Simulation summary

| Compound | Symmetry | Functional | Atomic volume [Å3/atom] | measured |
|---|---|---|---|---|
| cubic SrSnO3 | Pm-3m | rigid-ion Morse (force field) | 13.5 | SrSnO3 (Pnma): volume = 13.13 Å³/atom (diffraction) |
| Ba₂Si | Fm-3m, no. 225 | r2SCAN meta-GGA | 43.0 | - |
| In2AsP | P-4m2 | GFN1-xTB (tight binding) | 27.3 | - |
| Al₂NAs | P3m1, no. 156 | MACE-MPA-0 (machine-learned potential) | 16.0 | - |
| YCo2B2 | Fmmm | GGA-PBEsol | 11.4 | YCo2B2 (I4/mmm): volume = 11.84 Å³/atom (diffraction) |
| ordered PdSi₀.₂₅Ge₀.₇₅ | Pm, no. 6 | MACE-MPA-0 (machine-learned potential) | 16.0 | - |
| Ba2Ag2PBi | P-6m2 | PET-MAD-S 1.6 (machine-learned potential) | 29.8 | - |
| CrF₂ | P2₁/c, no. 14 | GGA-PBEsol | 12.9 | volume = 12.96 Å³/atom (diffraction) |
| Hf₂LaKO₆ | I-42m, no. 121 | r²SCAN+D3(BJ) | 13.5 | - |
| PtZrSi | F-43m, no. 216 | PET-OMAD-S (machine-learned potential) | 18.7 | PtZrSi (Pnma): volume = 16.17 Å³/atom (295 K, diffraction) |
| GaAlB₂As₄ | P-42m, no. 111 | PET-MAD-S 1.6 (machine-learned potential) | 18.0 | - |
| SnGeSi₂O₈ | P1, no. 1 | SevenNet-l3i5 (machine-learned potential) | 18.6 | - |
| Al₂GaInP₄ | Cm, no. 8 | GGA-PBEsol | 21.5 | - |
| SnSb2Te4 | R-3m | rev-vdW-DF2 | 32.6 | volume = 31.94 Å³/atom (diffraction) |
| ordered Cd₀.₇₅Hg₀.₂₅Te | P-43m, no. 215 | optB88-vdW | 36.8 | - |
| AlInO₃ | R32, no. 155 | GGA-PBEsol | 10.6 | - |